Relaxed structures from a DFT study of interstitial Pt in ZnTe (F-43m)

They can include metastable forms and reference structures, such as a clean host or a free molecule. Learned potentials proposed many of the starting structures, and made any amorphous part.

A periodic cell (PtTe27Zn27, charge -2), relaxed in HSE06:
55
Lattice="9.1221 0 -9.1221 0 9.1221 -9.1221 9.1221 9.1221 0" pbc="T T T"
Te 13.809 13.649 -16.948
Te 10.698 10.638 -16.753
Te 16.774 16.753 -16.774
Zn 9.169 12.152 -15.241
Zn 12.414 15.059 -15.201
Zn 14.476 12.934 -14.49
Te 16.942 13.617 -13.825
Te 10.67 7.593 -13.705
Te 13.669 10.526 -13.669
Te 7.667 10.638 -13.698
Te 13.756 16.93 -13.748
Te 10.427 13.698 -13.613
Pt 12.978 14.111 -12.977
Zn 15.209 15.034 -12.408
Zn 9.088 9.037 -12.151
Zn 6.115 12.143 -12.173
Zn 12.114 11.973 -12.101
Te 10.668 4.529 -10.673
Te 7.54 7.459 -10.732
Te 13.701 7.594 -10.681
Te 4.621 10.594 -10.653
Te 16.759 10.633 -10.701
Te 10.685 16.717 -10.687
Te 10.578 10.537 -10.584
Te 7.625 13.647 -10.638
Te 13.614 13.687 -10.417
Zn 9.147 6.097 -9.151
Zn 3.099 12.142 -9.186
Zn 15.253 12.147 -9.164
Zn 12.153 9.042 -9.095
Zn 6.234 9.111 -9.137
Zn 9.058 12.068 -9.056
Zn 3.009 6.122 -9.036
Te 13.699 10.636 -7.67
Te 7.63 4.532 -7.629
Te 10.728 7.467 -7.553
Te 4.61 7.617 -7.623
Te 10.637 13.644 -7.626
Te 7.523 10.669 -7.519
Zn 0.075 6.108 -6.151
Zn 9.141 9.111 -6.232
Zn 6.15 0.098 -6.149
Zn 6.106 6.073 -6.105
Zn 3.083 9.095 -6.104
Zn 12.178 12.142 -6.115
Te 4.588 4.526 -4.588
Te 7.621 7.617 -4.61
Te 10.661 10.588 -4.623
Zn 3.088 0.04 -3.082
Zn 3.064 6.061 -3.068
Zn 6.106 9.095 -3.087
Zn 9.194 12.133 -3.103
Zn 9.036 6.124 -3.007
Zn 0.064 0.015 -0.059
Zn 6.154 6.12 -0.084

A periodic cell (PtTe27Zn27, charge +4), relaxed in HSE06:
55
Lattice="9.1221 0 -9.1221 0 9.1221 -9.1221 9.1221 9.1221 0" pbc="T T T"
Te 10.674 10.647 -16.699
Te 13.669 13.673 -16.738
Te 16.698 16.664 -16.723
Zn 9.133 6.101 -15.18
Zn 12.135 9.098 -15.176
Zn 15.151 12.169 -15.21
Te 13.598 16.675 -13.815
Te 10.628 7.581 -13.674
Te 13.674 10.61 -13.698
Te 10.59 13.648 -13.708
Te 16.695 13.664 -13.695
Te 7.599 10.647 -13.624
Zn 12.04 12.053 -12.262
Zn 12.143 6.085 -12.163
Zn 9.124 9.096 -12.169
Zn 15.147 9.098 -12.163
Zn 9.128 3.067 -12.133
Zn 6.234 6.097 -12.124
Pt 12.836 15.882 -11.484
Te 13.65 7.586 -10.653
Te 16.696 10.623 -10.683
Te 13.6 13.531 -10.713
Te 10.498 16.679 -10.714
Te 10.628 4.561 -10.649
Te 7.612 7.621 -10.586
Te 10.602 10.608 -10.629
Te 4.566 10.679 -10.611
Te 7.564 13.677 -10.633
Zn 15.148 6.089 -9.153
Zn 12.14 9.097 -9.156
Zn 9.095 12.173 -9.155
Zn 12.128 3.08 -9.13
Zn 9.129 6.069 -9.133
Zn 6.075 9.164 -9.111
Zn 9.026 0.138 -8.959
Zn 6.202 2.983 -8.974
Zn 3.063 6.12 -8.953
Te 7.612 4.585 -7.568
Te 4.598 7.63 -7.564
Te 10.599 7.612 -7.623
Te 13.623 10.619 -7.61
Te 7.592 10.668 -7.592
Te 10.618 13.671 -7.621
Zn 12.037 6.004 -6.192
Zn 6.212 0.139 -6.149
Zn 9.087 3.011 -6.091
Zn 3.054 3.074 -6.065
Zn 6.052 6.071 -6.053
Zn 9.081 9.12 -6.101
Te 4.535 4.562 -4.555
Te 7.558 7.617 -4.582
Te 10.604 10.634 -4.589
Zn 8.988 6.01 -3.142
Zn 3.031 0.176 -3.012
Zn 6.049 3.08 -3.049

A periodic cell (PtTe27Zn27, charge +3, net moment 1 μB), relaxed in HSE06 with forces of up to 0.11 eV/Å left:
55
Lattice="9.1221 0 -9.1221 0 9.1221 -9.1221 9.1221 9.1221 0" pbc="T T T"
Te 13.679 13.665 -16.752
Te 10.68 10.644 -16.7
Te 16.716 16.672 -16.732
Zn 9.12 12.155 -15.206
Zn 15.165 12.154 -15.228
Te 13.633 16.679 -13.827
Te 10.633 7.566 -13.691
Te 13.682 10.601 -13.712
Te 16.709 13.636 -13.705
Te 10.626 13.661 -13.699
Te 7.624 10.645 -13.644
Zn 12.073 12.056 -12.251
Zn 6.201 6.102 -12.18
Zn 9.133 9.085 -12.176
Pt 12.858 15.861 -11.476
Te 10.634 4.542 -10.66
Te 13.659 7.577 -10.665
Te 16.705 10.615 -10.68
Te 13.633 13.511 -10.694
Te 10.505 16.68 -10.697
Te 7.612 7.601 -10.62
Te 10.612 10.601 -10.641
Te 4.581 10.663 -10.621
Te 7.572 13.668 -10.644
Zn 15.166 6.087 -9.157
Zn 12.151 9.094 -9.159
Zn 9.096 12.156 -9.158
Zn 12.143 3.063 -9.14
Zn 9.129 6.064 -9.149
Zn 6.082 9.134 -9.121
Zn 9.06 0.131 -9.001
Zn 6.188 3.004 -9.017
Zn 3.024 6.108 -9.009
Te 7.624 4.572 -7.581
Te 4.582 7.601 -7.591
Te 10.607 7.6 -7.639
Te 7.599 10.646 -7.604
Te 13.648 10.616 -7.624
Te 10.624 13.639 -7.62
Zn 12.071 6.019 -6.192
Zn 6.203 0.134 -6.145
Zn 3.051 3.042 -6.072
Zn 0.008 6.078 -6.076
Zn 6.056 6.063 -6.075
Zn 3.027 9.084 -6.069
Zn 9.096 9.111 -6.107
Te 4.544 4.543 -4.57
Te 7.564 7.6 -4.596
Te 10.625 10.601 -4.583
Zn 6.064 3.064 -3.058
Zn 9.011 6.021 -3.131
Zn 3.028 6.068 -3.054
Zn 6.044 9.093 -3.052
Zn 3.065 0.124 -3.016
Zn 0.013 3.039 -3.033

A periodic cell (PtTe27Zn27, charge +2), relaxed in HSE06 with forces of up to 0.12 eV/Å left:
55
Lattice="9.1221 0 -9.1221 0 9.1221 -9.1221 9.1221 9.1221 0" pbc="T T T"
Zn 15.257 15.203 -18.151
Zn 12.105 12.191 -18.128
Te 10.671 10.548 -16.699
Te 16.681 16.804 -16.693
Te 13.703 13.658 -16.488
Zn 9.263 12.193 -15.252
Zn 18.138 15.212 -15.264
Te 10.556 7.464 -13.666
Te 13.678 10.229 -13.694
Te 7.706 10.777 -13.66
Te 10.893 13.667 -13.656
Pt 13.693 13.702 -13.666
Te 16.475 13.653 -13.705
Te 13.686 17.165 -13.683
Zn 5.997 6.428 -12.239
Zn 9.117 9.113 -12.204
Zn 12.224 11.818 -12.213
Zn 18.116 12.189 -12.102
Zn 9.222 15.208 -12.099
Te 13.665 13.655 -10.875
Te 16.689 10.546 -10.673
Te 10.68 16.805 -10.677
Te 10.604 4.524 -10.612
Te 13.659 7.464 -10.569
Te 7.612 7.633 -10.629
Te 10.624 10.567 -10.625
Te 4.587 10.775 -10.55
Te 7.64 13.698 -10.606
Zn 15.273 12.193 -9.235
Zn 12.103 15.207 -9.216
Zn 9.127 6.088 -9.118
Zn 6.033 9.112 -9.127
Zn 12.212 9.116 -9.117
Zn 9.121 12.133 -9.124
Te 4.583 7.46 -7.68
Te 13.658 10.78 -7.698
Te 7.647 4.524 -7.628
Te 10.637 7.636 -7.615
Te 7.62 10.562 -7.625
Te 10.596 13.698 -7.641
Zn 6.163 0.301 -6.159
Zn 2.966 8.868 -6.156
Zn 3.016 3.111 -6.1
Zn 6.106 6.012 -6.098
Zn 12.254 6.419 -6.006
Zn 9.13 9.111 -6.039
Zn 6.027 11.819 -6.036
Te 4.56 4.552 -4.563
Te 7.684 7.465 -4.581
Te 10.539 10.775 -4.586
Zn 2.961 0.297 -2.965
Zn 6.104 3.109 -3.026
Zn 3.018 6.014 -3.025
Zn 6.146 8.873 -2.978
Zn 9.119 9.118 -0.001

A periodic cell (PtTe27Zn27, charge +3, net moment 1 μB), relaxed in DD-RSH-CAM with forces of up to 0.13 eV/Å left:
55
Lattice="9.1221 0 -9.1221 0 9.1221 -9.1221 9.1221 9.1221 0" pbc="T T T"
Te 13.681 13.667 -16.751
Te 10.684 10.645 -16.699
Te 16.716 16.669 -16.731
Zn 9.122 12.153 -15.205
Zn 15.165 12.153 -15.23
Te 13.637 16.685 -13.823
Te 10.632 7.564 -13.692
Te 13.684 10.602 -13.712
Te 16.707 13.633 -13.706
Te 10.627 13.665 -13.697
Te 7.625 10.646 -13.64
Zn 6.2 6.101 -12.18
Zn 9.134 9.083 -12.175
Zn 12.074 12.058 -12.249
Pt 12.836 15.842 -11.498
Te 10.633 4.541 -10.662
Te 13.658 7.577 -10.666
Te 16.706 10.615 -10.682
Te 13.638 13.517 -10.689
Te 10.509 16.686 -10.693
Te 7.61 7.602 -10.618
Te 10.612 10.602 -10.638
Te 4.582 10.664 -10.62
Te 7.573 13.67 -10.641
Zn 15.165 6.088 -9.157
Zn 12.151 9.094 -9.159
Zn 9.095 12.155 -9.158
Zn 12.144 3.064 -9.139
Zn 9.13 6.064 -9.15
Zn 6.084 9.136 -9.119
Zn 9.064 0.127 -9.003
Zn 6.187 3.006 -9.018
Zn 3.025 6.107 -9.01
Te 7.626 4.575 -7.579
Te 4.585 7.602 -7.593
Te 10.607 7.603 -7.639
Te 7.599 10.647 -7.604
Te 13.647 10.616 -7.624
Te 10.623 13.636 -7.622
Zn 12.072 6.022 -6.191
Zn 6.201 0.13 -6.141
Zn 3.048 3.041 -6.073
Zn 0.009 6.072 -6.076
Zn 6.056 6.062 -6.075
Zn 3.029 9.082 -6.068
Zn 9.095 9.111 -6.108
Te 4.542 4.542 -4.57
Te 7.564 7.603 -4.596
Te 10.623 10.601 -4.586
Zn 6.064 3.066 -3.057
Zn 9.012 6.024 -3.13
Zn 3.027 6.067 -3.054
Zn 6.044 9.093 -3.051
Zn 3.063 0.125 -3.018
Zn 0.013 3.038 -3.037

A periodic cell (PtTe27Zn27, charge +2, net moment 2 μB), relaxed in DD-RSH-CAM with forces of up to 0.13 eV/Å left:
55
Lattice="9.1221 0 -9.1221 0 9.1221 -9.1221 9.1221 9.1221 0" pbc="T T T"
Zn 12.166 12.167 -18.239
Te 10.674 10.622 -16.705
Te 13.715 13.649 -16.699
Te 16.731 16.687 -16.718
Zn 9.151 6.083 -15.173
Te 10.662 7.577 -13.664
Te 7.621 10.621 -13.651
Te 13.709 10.602 -13.684
Te 16.746 13.669 -13.685
Te 10.681 13.524 -13.649
Te 13.824 16.708 -13.633
Pt 11.482 15.866 -12.838
Zn 9.143 3.061 -12.153
Zn 9.157 9.091 -12.153
Zn 6.184 6.02 -12.078
Zn 12.241 12.057 -12.083
Te 16.7 10.651 -10.689
Te 10.662 4.54 -10.632
Te 7.638 7.602 -10.611
Te 13.691 7.568 -10.636
Te 4.6 10.624 -10.603
Te 10.641 10.602 -10.616
Te 7.625 13.646 -10.612
Te 13.691 13.668 -10.638
Te 10.694 16.709 -10.499
Zn 9.009 0.123 -9.07
Zn 9.147 6.056 -9.13
Zn 6.115 9.101 -9.088
Zn 12.173 9.081 -9.129
Zn 9.157 12.139 -9.091
Zn 15.199 12.152 -9.13
Zn 3.126 6.017 -9.021
Te 7.577 4.569 -7.63
Te 4.59 7.6 -7.566
Te 10.623 7.594 -7.61
Te 7.611 10.638 -7.592
Te 13.641 10.651 -7.627
Te 10.64 13.671 -7.579
Zn 6.136 0.121 -6.196
Zn 9.024 3.005 -6.181
Zn 12.185 6.097 -6.179
Zn 3.051 3.061 -6.062
Zn 6.075 6.055 -6.059
Zn 9.13 9.12 -6.074
Zn 3.05 9.09 -6.047
Zn 6.111 12.14 -6.045
Te 7.596 7.59 -4.582
Te 10.632 10.656 -4.574
Te 4.57 4.542 -4.542
Zn 3.046 0.123 -3.04
Zn 6.084 3.044 -3.04
Zn 3.052 6.063 -3.028
Zn 9.024 6.091 -3.02
Zn 6.075 9.079 -3.033
Zn 6.08 6.077 -0.002

A periodic cell (PtTe27Zn27, charge +2), relaxed in DD-RSH-CAM with forces of up to 0.10 eV/Å left:
55
Lattice="9.1221 0 -9.1221 0 9.1221 -9.1221 9.1221 9.1221 0" pbc="T T T"
Te 10.677 10.633 -16.688
Te 13.702 13.617 -16.715
Te 16.73 16.687 -16.72
Zn 9.154 6.082 -15.17
Te 10.664 7.577 -13.662
Te 13.703 10.611 -13.687
Te 10.661 13.548 -13.662
Te 16.757 13.664 -13.681
Te 13.843 16.681 -13.689
Te 7.637 10.635 -13.647
Pt 11.519 15.809 -12.801
Zn 9.151 9.087 -12.15
Zn 6.062 12.143 -12.157
Zn 9.143 3.058 -12.148
Zn 6.175 6.036 -12.098
Zn 12.225 12.079 -12.102
Te 16.688 10.651 -10.685
Te 10.659 4.539 -10.63
Te 7.637 7.595 -10.609
Te 13.691 7.565 -10.635
Te 4.571 10.576 -10.629
Te 10.638 10.612 -10.625
Te 7.605 13.615 -10.618
Te 13.683 13.678 -10.645
Te 10.633 16.679 -10.481
Zn 9.032 0.17 -9.061
Zn 9.152 6.069 -9.119
Zn 6.113 9.103 -9.09
Zn 12.166 9.086 -9.142
Zn 3.046 12.144 -9.139
Zn 9.159 12.143 -9.086
Zn 15.196 12.172 -9.132
Zn 6.075 15.189 -9.125
Zn 3.106 6.034 -9.029
Te 7.581 4.57 -7.625
Te 4.594 7.593 -7.566
Te 10.646 7.597 -7.607
Te 7.619 10.629 -7.586
Te 13.644 10.651 -7.638
Te 10.644 13.666 -7.569
Zn 6.148 0.171 -6.176
Zn 9.045 3.02 -6.164
Zn 12.25 6.137 -6.177
Zn 3.057 3.059 -6.062
Zn 6.085 6.068 -6.053
Zn 3.054 9.087 -6.052
Zn 9.134 9.104 -6.07
Zn 6.118 12.142 -6.045
Te 7.599 7.593 -4.558
Te 10.629 10.65 -4.577
Te 4.573 4.54 -4.545
Zn 3.02 0.093 -3.072
Zn 3.053 6.059 -3.028
Zn 9.026 6.125 -2.956
Zn 6.064 9.083 -3.04

A periodic cell (PtTe27Zn27, charge +1, net moment 1 μB), relaxed in DD-RSH-CAM:
55
Lattice="9.1221 0 -9.1221 0 9.1221 -9.1221 9.1221 9.1221 0" pbc="T T T"
Te 10.659 10.653 -16.727
Te 13.688 13.683 -16.744
Te 16.695 16.671 -16.696
Zn 15.187 18.218 -15.183
Te 10.642 13.669 -13.842
Te 10.668 7.609 -13.696
Te 7.577 10.605 -13.661
Te 13.737 10.629 -13.742
Te 16.746 13.686 -13.69
Te 13.67 16.71 -13.672
Zn 9.144 3.067 -12.163
Zn 6.164 6.149 -12.194
Zn 9.166 9.133 -12.172
Zn 12.235 12.095 -12.212
Pt 11.508 14.494 -11.525
Te 10.657 4.576 -10.658
Te 13.695 7.607 -10.667
Te 10.671 10.658 -10.668
Te 16.725 10.651 -10.659
Te 7.596 13.682 -10.654
Te 7.641 7.638 -10.642
Te 4.58 10.671 -10.643
Te 13.843 13.673 -10.645
Te 10.645 16.866 -10.643
Zn 12.172 9.13 -9.162
Zn 9.158 12.196 -9.155
Zn 3.012 6.13 -9.065
Zn 9.147 6.098 -9.148
Zn 6.113 9.164 -9.14
Zn 9.004 0.05 -8.998
Zn 6.114 2.961 -9.003
Te 7.62 4.582 -7.618
Te 4.603 7.617 -7.632
Te 10.639 7.635 -7.639
Te 13.66 10.603 -7.576
Te 7.627 10.674 -7.626
Te 10.657 13.68 -7.596
Zn 12.194 6.147 -6.162
Zn 9.009 2.956 -6.118
Zn 3.06 3.063 -6.073
Zn 0.033 6.085 -6.069
Zn 6.089 6.095 -6.091
Zn 3.055 9.114 -6.103
Zn 9.144 9.167 -6.11
Zn 6.119 12.204 -6.116
Te 4.579 4.577 -4.577
Te 7.63 7.618 -4.606
Te 10.643 10.672 -4.577
Zn 3.085 0.083 -3.082
Zn 6.078 3.064 -3.055
Zn 3.058 6.093 -3.058
Zn 6.1 9.115 -3.053
Zn 9.061 6.144 -3.003
Zn 3.043 3.066 -0.022
Zn 6.068 6.082 -0.029

A periodic cell (PtTe27Zn27), relaxed in DD-RSH-CAM:
55
Lattice="9.1221 0 -9.1221 0 9.1221 -9.1221 9.1221 9.1221 0" pbc="T T T"
Te 13.696 13.687 -16.75
Te 10.643 10.634 -16.741
Te 16.69 16.687 -16.691
Zn 15.165 18.203 -15.164
Te 10.573 13.683 -13.868
Te 10.665 7.617 -13.699
Te 7.569 10.601 -13.662
Te 13.719 10.664 -13.723
Te 16.752 13.69 -13.694
Te 13.658 16.686 -13.659
Zn 9.135 3.054 -12.16
Zn 6.143 6.112 -12.168
Zn 9.161 9.136 -12.162
Zn 12.217 12.155 -12.216
Pt 11.492 14.461 -11.511
Te 10.657 4.572 -10.656
Te 13.696 7.615 -10.664
Te 16.732 10.637 -10.65
Te 10.678 10.658 -10.678
Te 7.615 13.71 -10.669
Te 7.637 7.63 -10.643
Te 4.584 10.671 -10.648
Te 13.858 13.692 -10.579
Te 10.638 16.864 -10.617
Zn 12.162 9.135 -9.158
Zn 9.176 12.215 -9.173
Zn 12.162 3.053 -9.133
Zn 3.073 6.123 -9.114
Zn 9.138 6.089 -9.133
Zn 6.111 9.16 -9.131
Zn 9.034 0.011 -9.042
Zn 6.111 2.944 -9.035
Te 7.612 4.558 -7.617
Te 4.592 7.634 -7.613
Te 10.646 7.629 -7.633
Te 13.66 10.603 -7.571
Te 7.643 10.685 -7.639
Te 10.671 13.706 -7.611
Zn 9.031 2.939 -6.118
Zn 3.049 3.075 -6.084
Zn 0.035 6.085 -6.081
Zn 6.105 6.108 -6.1
Zn 12.171 6.105 -6.138
Zn 3.062 9.142 -6.095
Zn 9.14 9.163 -6.106
Zn 6.12 12.199 -6.115
Te 4.583 4.581 -4.58
Te 7.616 7.639 -4.591
Te 10.654 10.669 -4.574
Zn 3.067 0.055 -3.057
Zn 3.059 6.098 -3.059
Zn 9.117 6.135 -3.068
Zn 6.089 9.141 -3.063
Zn 6.092 3.077 -3.044
Zn 6.082 6.082 -0.033

A periodic cell (PtTe27Zn27, charge -1, net moment 1 μB), relaxed in DD-RSH-CAM with forces of up to 0.16 eV/Å left:
55
Lattice="9.1221 0 -9.1221 0 9.1221 -9.1221 9.1221 9.1221 0" pbc="T T T"
Te 10.644 10.634 -16.72
Te 13.696 13.66 -16.711
Te 16.687 16.712 -16.69
Zn 9.097 6.094 -15.159
Zn 15.154 18.209 -15.153
Te 10.625 13.686 -13.854
Te 10.653 7.61 -13.692
Te 7.572 10.613 -13.664
Te 13.744 10.642 -13.745
Te 16.711 13.664 -13.694
Te 13.644 16.688 -13.643
Zn 6.147 6.109 -12.164
Zn 9.117 9.1 -12.162
Zn 12.215 12.091 -12.202
Pt 11.323 14.281 -11.332
Te 13.688 7.605 -10.655
Te 10.698 10.535 -10.693
Te 10.644 4.559 -10.648
Te 7.599 7.636 -10.613
Te 4.584 10.63 -10.615
Te 16.717 10.635 -10.648
Te 7.485 13.699 -10.632
Te 13.854 13.69 -10.621
Te 10.629 16.87 -10.618
Zn 9.844 12.869 -9.837
Zn 9.06 0.024 -9.062
Zn 6.095 2.979 -9.062
Zn 9.126 6.093 -9.126
Zn 15.158 6.09 -9.099
Zn 12.162 9.092 -9.112
Zn 12.124 15.185 -9.07
Zn 6.169 9.22 -9.013
Te 7.795 10.839 -7.792
Te 7.597 4.556 -7.599
Te 4.578 7.612 -7.64
Te 10.611 7.631 -7.594
Te 13.663 10.611 -7.573
Te 10.629 13.689 -7.475
Zn 9.019 9.221 -6.165
Zn 6.19 12.097 -6.185
Zn 9.062 2.982 -6.093
Zn 6.084 6.117 -6.087
Zn 12.168 6.107 -6.143
Zn 3.07 9.117 -6.097
Zn 3.037 3.03 -6.048
Te 4.574 4.564 -4.573
Te 7.633 7.614 -4.582
Te 10.619 10.625 -4.579
Zn 3.047 6.086 -3.051
Zn 6.094 9.116 -3.068
Zn 9.126 12.167 -3.052
Zn 3.044 0.059 -3.035
Zn 6.055 3.036 -3.032
Zn 9.074 6.078 -3.005
Zn 3.05 3.047 -0.003

A periodic cell (PtTe27Zn27, charge -2), relaxed in DD-RSH-CAM with forces of up to 0.15 eV/Å left:
55
Lattice="9.1221 0 -9.1221 0 9.1221 -9.1221 9.1221 9.1221 0" pbc="T T T"
Te 13.821 13.637 -16.955
Te 10.698 10.639 -16.754
Te 16.774 16.759 -16.774
Zn 9.17 12.153 -15.244
Zn 12.414 15.052 -15.203
Zn 14.468 12.935 -14.483
Te 16.948 13.604 -13.837
Te 13.762 16.926 -13.752
Te 10.67 7.597 -13.702
Te 13.676 10.521 -13.676
Te 7.674 10.639 -13.695
Te 10.438 13.693 -13.62
Pt 12.97 14.128 -12.968
Zn 15.212 15.026 -12.408
Zn 6.114 12.14 -12.173
Zn 9.084 9.033 -12.146
Zn 12.117 11.978 -12.105
Te 10.664 4.532 -10.669
Te 7.531 7.453 -10.732
Te 13.697 7.599 -10.681
Te 16.759 10.633 -10.702
Te 10.685 16.719 -10.687
Te 10.573 10.537 -10.579
Te 4.626 10.587 -10.647
Te 7.63 13.641 -10.637
Te 13.621 13.683 -10.428
Zn 9.146 6.1 -9.15
Zn 3.097 12.138 -9.189
Zn 15.256 12.148 -9.164
Zn 12.148 9.037 -9.091
Zn 6.248 9.121 -9.127
Zn 3.012 6.122 -9.041
Zn 9.044 12.057 -9.042
Te 13.696 10.638 -7.676
Te 7.632 4.536 -7.63
Te 4.619 7.622 -7.63
Te 10.637 13.639 -7.631
Te 10.727 7.461 -7.543
Te 7.475 10.71 -7.472
Zn 6.152 0.104 -6.151
Zn 0.076 6.112 -6.155
Zn 9.131 9.121 -6.246
Zn 6.106 6.073 -6.106
Zn 3.083 9.092 -6.109
Zn 12.178 12.139 -6.115
Te 4.588 4.526 -4.589
Te 7.628 7.622 -4.62
Te 10.657 10.581 -4.627
Zn 3.089 0.035 -3.082
Zn 3.063 6.059 -3.067
Zn 6.112 9.091 -3.086
Zn 9.197 12.129 -3.102
Zn 9.04 6.124 -3.01
Zn 0.064 0.017 -0.06
Zn 6.159 6.124 -0.087

A periodic cell (PtTe27Zn27, charge +4), relaxed in DD-RSH-CAM:
55
Lattice="9.1221 0 -9.1221 0 9.1221 -9.1221 9.1221 9.1221 0" pbc="T T T"
Te 10.678 10.649 -16.696
Te 13.67 13.676 -16.737
Te 16.7 16.663 -16.722
Zn 9.135 6.093 -15.181
Zn 12.136 9.097 -15.175
Zn 15.149 12.167 -15.211
Te 13.608 16.681 -13.818
Te 10.626 7.58 -13.676
Te 13.676 10.611 -13.695
Te 10.592 13.654 -13.704
Te 16.692 13.662 -13.696
Te 7.602 10.649 -13.619
Zn 12.04 12.05 -12.26
Zn 12.141 6.085 -12.164
Zn 9.125 9.094 -12.167
Zn 15.148 9.098 -12.159
Zn 9.127 3.064 -12.139
Zn 6.231 6.098 -12.12
Pt 12.799 15.85 -11.524
Te 10.626 4.561 -10.651
Te 13.649 7.585 -10.654
Te 16.698 10.622 -10.681
Te 13.604 13.534 -10.708
Te 10.498 16.683 -10.705
Te 7.61 7.624 -10.584
Te 10.603 10.607 -10.625
Te 4.568 10.684 -10.608
Te 7.563 13.679 -10.63
Zn 15.148 6.091 -9.152
Zn 12.143 9.097 -9.155
Zn 9.095 12.171 -9.156
Zn 12.127 3.082 -9.129
Zn 9.129 6.069 -9.133
Zn 6.077 9.168 -9.109
Zn 9.037 0.13 -8.962
Zn 6.198 2.99 -8.978
Zn 3.068 6.124 -8.958
Te 7.615 4.587 -7.565
Te 4.6 7.634 -7.564
Te 10.599 7.616 -7.624
Te 13.626 10.618 -7.609
Te 7.593 10.671 -7.591
Te 10.619 13.67 -7.627
Zn 12.038 6.006 -6.193
Zn 6.21 0.132 -6.139
Zn 9.088 3.01 -6.089
Zn 3.051 3.072 -6.068
Zn 6.053 6.072 -6.053
Zn 9.079 9.118 -6.103
Te 4.533 4.563 -4.557
Te 7.557 7.621 -4.58
Te 10.603 10.631 -4.593
Zn 8.985 6.013 -3.14
Zn 3.035 0.176 -3.008
Zn 6.049 3.083 -3.049

A periodic cell (PtTe27Zn27, charge +2), relaxed in DD-RSH-CAM:
55
Lattice="9.1221 0 -9.1221 0 9.1221 -9.1221 9.1221 9.1221 0" pbc="T T T"
Zn 12.103 12.198 -18.107
Zn 15.262 15.194 -18.131
Te 10.68 10.532 -16.694
Te 16.676 16.82 -16.688
Te 13.705 13.664 -16.45
Zn 9.279 12.196 -15.258
Zn 18.12 15.2 -15.269
Te 10.543 7.445 -13.661
Te 13.677 10.185 -13.693
Te 7.718 10.797 -13.654
Te 10.921 13.671 -13.656
Pt 13.688 13.704 -13.675
Te 16.448 13.659 -13.707
Te 13.687 17.207 -13.682
Zn 6.006 6.465 -12.234
Zn 9.117 9.112 -12.214
Zn 12.218 11.775 -12.211
Zn 18.099 12.193 -12.096
Zn 9.241 15.201 -12.093
Te 13.662 13.659 -10.91
Te 16.682 10.529 -10.678
Te 10.687 16.821 -10.679
Te 10.602 4.518 -10.608
Te 13.656 7.448 -10.554
Te 7.619 7.642 -10.624
Te 10.622 10.565 -10.624
Te 7.643 13.707 -10.602
Te 4.591 10.795 -10.534
Zn 15.275 12.199 -9.254
Zn 12.099 15.194 -9.236
Zn 9.126 6.081 -9.12
Zn 6.024 9.111 -9.127
Zn 12.221 9.116 -9.118
Zn 9.121 12.137 -9.124
Te 4.586 7.443 -7.695
Te 13.654 10.799 -7.712
Te 7.649 4.518 -7.632
Te 10.629 7.644 -7.622
Te 7.622 10.56 -7.628
Te 10.593 13.707 -7.644
Zn 6.168 0.333 -6.165
Zn 2.96 8.827 -6.161
Zn 3.015 3.114 -6.103
Zn 6.108 6.007 -6.102
Zn 12.241 6.466 -6.011
Zn 9.13 9.112 -6.03
Zn 6.034 11.774 -6.036
Te 4.559 4.553 -4.563
Te 7.698 7.447 -4.586
Te 10.527 10.796 -4.591
Zn 2.955 0.329 -2.959
Zn 6.105 3.113 -3.022
Zn 3.016 6.008 -3.021
Zn 6.153 8.833 -2.973
Zn 9.119 9.117 -0.001

A periodic cell (PtTe27Zn27, charge -2), relaxed in r2SCAN+rVV10:
55
Lattice="9.1221 0 -9.1221 0 9.1221 -9.1221 9.1221 9.1221 0" pbc="T T T"
Te 13.8 13.646 -16.93
Te 10.703 10.636 -16.754
Te 16.774 16.753 -16.775
Zn 9.16 12.146 -15.252
Zn 12.41 15.062 -15.2
Zn 14.481 12.929 -14.487
Te 16.933 13.618 -13.814
Te 13.767 16.94 -13.763
Te 10.665 7.593 -13.704
Te 13.666 10.529 -13.665
Te 7.671 10.633 -13.698
Te 10.402 13.694 -13.623
Pt 12.992 14.102 -12.993
Zn 15.206 15.037 -12.409
Zn 6.119 12.144 -12.172
Zn 9.09 9.041 -12.144
Zn 12.115 11.983 -12.101
Te 10.664 4.535 -10.669
Te 7.539 7.455 -10.739
Te 13.701 7.597 -10.673
Te 4.62 10.592 -10.654
Te 16.757 10.632 -10.706
Te 10.689 16.709 -10.69
Te 10.582 10.545 -10.591
Te 7.62 13.651 -10.631
Te 13.624 13.68 -10.394
Zn 6.143 3.021 -9.151
Zn 3.099 12.146 -9.187
Zn 9.145 6.109 -9.149
Zn 12.142 9.046 -9.096
Zn 6.234 9.104 -9.143
Zn 9.059 12.069 -9.057
Zn 3.012 6.12 -9.028
Te 13.698 10.63 -7.677
Te 7.633 4.539 -7.629
Te 10.729 7.463 -7.551
Te 4.608 7.62 -7.62
Te 10.631 13.649 -7.624
Te 7.538 10.646 -7.536
Zn 6.153 0.113 -6.153
Zn 9.147 9.106 -6.23
Zn 0.07 6.106 -6.146
Zn 6.105 6.079 -6.105
Zn 3.086 9.096 -6.098
Zn 12.178 12.141 -6.123
Te 4.587 4.525 -4.59
Te 7.618 7.619 -4.61
Te 10.664 10.586 -4.623
Zn 3.095 0.036 -3.089
Zn 3.066 6.065 -3.067
Zn 6.101 9.095 -3.09
Zn 9.199 12.134 -3.102
Zn 9.028 6.123 -3.009
Zn 0.068 0.016 -0.065
Zn 6.146 6.113 -0.073
